Calculated properties

Compound  Space group  Theory  Mean atomic volume [Å^3/atom]  experiment
GdFeO3  Pnma  BEEF-vdW  12.0  volume = 11.50 Å³/atom (diffraction)